Computed values

Formula	Symmetry	System	Method	Remark	Result	measured
MgScPdNi	F$\bar{4}$3m, cubic	-	r2SCAN	-	unit cell dimension a 6.326 angstrom; density 6.149 g/cm³; mean nearest-neighbour distance 2.739 angstrom	-
Er$_{3}$InO	Pm$\bar{3}$m, cubic	-	PBEsol	-	unit cell dimension a 4.730 angstrom; density 9.925 g/cm³; mean nearest-neighbour distance 2.561 angstrom	-
MgZnO$_{2}$	Cmmm, orthorhombic	under biaxial strain of +1.5% in the (001) plane	r2SCAN	-	unit cell dimension a 7.883 angstrom; b 7.897 angstrom; c-axis lattice parameter 3.223 angstrom; density 4.029 g/cm³; mean nearest-neighbour distance 1.953 angstrom; smallest first-neighbour distance of oxygen 1.942 angstrom	-
Ti$_{4}$AlSb	P$\bar{1}$, triclinic	-	r2SCAN	-	unit cell dimension a 3.711 angstrom; b 5.112 angstrom; c-axis lattice parameter 6.207 angstrom; density 5.436 g/cm³; mean nearest-neighbour distance 2.821 angstrom; average distance from Sb to its 12 nearest neighbors 2.940 angstrom	-
B$_{3}$N$_{2}$P	I$\bar{4}$m2, tetragonal	-0.8% uniaxial strain parallel to [110]	r2SCAN	-	unit cell dimension a 2.776 angstrom; c-axis lattice parameter 11.88 angstrom; density 3.316 g/cm³; mean nearest-neighbour distance 1.673 angstrom; smallest first-neighbour distance of boron 1.633 angstrom; first-shell B bond distance (max.) 1.639 angstrom	-
Sc$_{3}$Co$_{6}$CdIn$_{2}$	C2/m, monoclinic	-	r2SCAN	-	unit cell dimension a 8.813 angstrom; b 6.012 angstrom; c-axis lattice parameter 6.818 angstrom; density 7.898 g/cm³; mean nearest-neighbour distance 2.657 angstrom; interaxial angle β in the conventional cell 104.8 deg	-
GaPSe3Te	P1	-	PBEsol	-	unit cell dimension a 5.661 angstrom; b 5.882 angstrom; c-axis lattice parameter 6.252 angstrom; density 4.785 g/cm³; mean nearest-neighbour distance 2.306 angstrom; average distance from P to its 4 nearest neighbors 2.296 angstrom	-
Ga$_{2}$S$_{3}$	Imm2, orthorhombic	under biaxial strain of +1% in the (001) plane	r2SCAN	-	unit cell dimension a 3.711 angstrom; b 11.23 angstrom; c-axis lattice parameter 5.304 angstrom; density 3.538 g/cm³; mean nearest-neighbour distance 2.252 angstrom; smallest first-neighbour distance of sulfur 2.205 angstrom	unstrained Ga2S3 (Cc): density = 3.75 g/cm³
La$_{3}$YS$_{6}$	P3m1, trigonal	under biaxial strain of -1% in the (11$\bar{2}$0) plane	r2SCAN	-	unit cell dimension a 4.565 angstrom; c-axis lattice parameter 14.17 angstrom; density 4.485 g/cm³; mean nearest-neighbour distance 2.823 angstrom; smallest first-neighbour distance of sulfur 2.711 angstrom; first-shell S bond distance (max.) 3.701 angstrom	-
Ba2HfZrO6	P4/mmm	-1.6% biaxial strain in the (001) plane	r2SCAN	-	unit cell dimension a 5.824 angstrom; c-axis lattice parameter 4.221 angstrom; density 7.427 g/cm³; mean nearest-neighbour distance 2.235 angstrom; smallest first-neighbour distance of zirconium 2.071 angstrom; first-shell Zr bond distance (max.) 2.111 angstrom	-
orthorhombic MgSiN2	Pna21	-2.4% uniaxial strain along [100]	r2SCAN	-	unit cell dimension a 5.145 angstrom; b 6.528 angstrom; c-axis lattice parameter 4.990 angstrom; density 3.186 g/cm³; mean nearest-neighbour distance 1.817 angstrom; smallest first-neighbour distance of nitrogen 1.732 angstrom	MgSiN2 (Pna21): a = 5.272, b = 6.473, c = 4.986 Å (300 K, time-of-flight neutron powder diffraction, on the paper's own axes); unstrained MgSiN2 (Pna21): density = 3140 kg/m³ (ceramic, 300 K)
SrBi2ZrO6	R3	at 8 GPa	r2SCAN	-	unit cell dimension a 5.954 angstrom; c-axis lattice parameter 14.15 angstrom; density 7.946 g/cm³; mean nearest-neighbour distance 2.161 angstrom; smallest first-neighbour distance of oxygen 2.043 angstrom; first-shell O bond distance (max.) 2.365 angstrom	-
Mn$_{2}$Co$_{3}$Al	Cmmm, orthorhombic	-	r2SCAN	-	unit cell dimension a 3.993 angstrom; b 11.99 angstrom; c-axis lattice parameter 2.855 angstrom; density 7.619 g/cm³; mean nearest-neighbour distance 2.447 angstrom; smallest first-neighbour distance of aluminum 2.454 angstrom	-
cubic CsYbCl$_{3}$	-	-	PBEsol	doubtful	unit cell dimension a 5.292 angstrom; mean nearest-neighbour distance 2.865 angstrom	a = 5.437 Å
Sr$_{2}$HfS$_{4}$	Pbam, orthorhombic	-0.5% uniaxial strain parallel to [010]	r2SCAN	-	unit cell dimension a 7.352 angstrom; b 11.88 angstrom; c-axis lattice parameter 3.997 angstrom; density 4.584 g/cm³; mean nearest-neighbour distance 2.659 angstrom; smallest first-neighbour distance of sulfur 2.502 angstrom	-
CaMnCr$_{4}$Se$_{8}$	F$\bar{4}$3m, cubic	+1% uniaxial strain parallel to [111]	HSE06	-	unit cell dimension a 10.90 angstrom; density 4.788 g/cm³; mean nearest-neighbour distance 2.566 angstrom; smallest first-neighbour distance of calcium 2.708 angstrom; first-shell Ca bond distance (max.) 2.711 angstrom; average transverse strain -0.322 %	-
Sr2CoZnO2Se2	P3m1	-0.5% uniaxial strain along [11-20]	HSE06	not the ground state	unit cell dimension a 4.028 angstrom; c-axis lattice parameter 11.80 angstrom; density 4.919 g/cm³; mean nearest-neighbour distance 2.169 angstrom; smallest first-neighbour distance of selenium 2.488 angstrom; first-shell Se bond distance (max.) 2.517 angstrom	-
Sr$_{5}$SSe$_{4}$	I4/mmm, tetragonal	P = 2 GPa	r2SCAN	-	unit cell dimension a 4.348 angstrom; c-axis lattice parameter 30.72 angstrom; density 4.495 g/cm³; mean nearest-neighbour distance 3.046 angstrom; smallest first-neighbour distance of sulfur 3.004 angstrom; first-shell S bond distance (max.) 3.074 angstrom	-
Fe$_{4}$Al$_{3}$GaGe$_{4}$	I4mm, tetragonal	-	r2SCAN	-	unit cell dimension a 5.577 angstrom; c-axis lattice parameter 10.88 angstrom; density 6.521 g/cm³; mean nearest-neighbour distance 2.439 angstrom	-
MgNbVO2F8	Cm	+3.6% uniaxial strain along [100]	r2SCAN+D3(BJ)	-	unit cell dimension a 9.026 angstrom; b 6.531 angstrom; density 3.007 g/cm³; mean nearest-neighbour distance 1.817 angstrom; smallest first-neighbour distance of fluorine 1.824 angstrom; first-shell F bond distance (max.) 2.022 angstrom	-
TaRhCoZn	I$\bar{4}$m2, tetragonal	P = 5 GPa	r2SCAN	-	unit cell dimension a 3.986 angstrom; c-axis lattice parameter 6.697 angstrom; density 12.74 g/cm³; mean nearest-neighbour distance 2.603 angstrom; smallest first-neighbour distance of rhodium 2.603 angstrom; first-shell Rh bond distance (max.) 2.819 angstrom	-
HfSnS$_{4}$	P$\bar{3}$m1, trigonal	under biaxial strain of +1.5% in the (0001) plane	r2SCAN+D3(BJ)	-	unit cell dimension a 3.693 angstrom; c-axis lattice parameter 11.71 angstrom; density 5.109 g/cm³; mean nearest-neighbour distance 2.565 angstrom; smallest first-neighbour distance of tin 2.578 angstrom; first-shell Sn bond distance (max.) 2.578 angstrom	-
CuAlI$_{4}$	I$\bar{4}$, tetragonal	-	r2SCAN	-	unit cell dimension a 6.307 angstrom; c-axis lattice parameter 11.42 angstrom; density 4.373 g/cm³; mean nearest-neighbour distance 2.572 angstrom	-
2H-TaSe$_{2}$	-	-	r2SCAN+D3(BJ)	-	unit cell dimension a 3.447 angstrom; c-axis lattice parameter 12.97 angstrom; density 8.428 g/cm³; mean nearest-neighbour distance 2.591 angstrom; smallest first-neighbour distance of selenium 2.591 angstrom; first-shell Se bond distance (max.) 2.591 angstrom	a = 3.436 Å (powder XRD), density = 8.66 g/cm³ (2H)